formula, space group, case, functional, volume per atom [A^3/atom], measured
VTe₄, "P4/mcc, No. 124", -, PET-MAD-S 1.6 (machine-learned potential), 29.1, -
TiMoN, "P4/mmm, No. 123", -, SCAN+rVV10, 11.9, -
zinc-blende BN, -, +1.2% strain applied along the [001] axis, PBEsol+D3, 5.9, unstrained BN (F-43m): volume 5.91 Å³/atom (diffraction)
InGa₂Sb₃, "C222₁, No. 20", -, DFT (r2SCAN), 30.8, -